When a two-dimensional crystal of SnScSbTe4 is calculated with PW91, the calculated minimum direct band gap is 0.619 eV.

When cubic ZrO2 is calculated with GW (G0W0 from PBE), the calculated minimum direct band gap is 5.178 eV. As measured, ZrO2 (monoclinic, P21/c) has a smallest direct gap of 5.3 eV (electron energy loss spectroscopy).

We ran HSE06@PBE on a two-dimensional crystal of ordered W0.5Mo0.5Se2 (remark: doubtful: the step to a band edge, which was taken from another method's bands, may not hold here) and found that its calculated minimum direct band gap is 2.094 eV.

When Cs2BiPO4 (C2) is calculated with PBE+U, the calculated minimum direct band gap is 1.901 eV.

We ran DFT-r2SCAN on SrPbTi2O6 (P4/mmm) and found that its calculated minimum direct band gap is 2.350 eV.

We ran HSE03 on Cu2ScAlO4 (P2/m) and found that its calculated minimum direct band gap is 3.247 eV.

When Li8HfO6 (R-3) is calculated with HSE06@PBE, the calculated minimum direct band gap is 7.201 eV.

When LiCuBr2 (P-4m2) (+1.5% biaxial strain in (001), no Poisson relaxation) is calculated with B3PW91, the calculated minimum direct band gap is 2.956 eV.

When ordered Na0.75Li0.25NbO3 (C2) ((001) plane strained biaxially by +1.5%) is calculated with rev-vdW-DF2, the calculated minimum direct band gap is 3.673 eV.

When ordered LiTa0.5Nb0.5O3 (R-3) is calculated with GW (G0W0 from PBE), the calculated minimum direct band gap is 4.302 eV.

When a two-dimensional crystal of ordered InTe0.25Se0.625S0.125 (uniaxial ΔL/L0 = -3% along the in-plane direction orthogonal to a shortest lattice vector) is calculated with HSE06@PBE, the calculated minimum direct band gap is 2.423 eV.

When rutile TiO2 (P4_2/mnm) is calculated with B3LYP, the calculated minimum direct band gap is 3.591 eV. In the lab, it shows a smallest direct gap of 3.2 eV (rutile).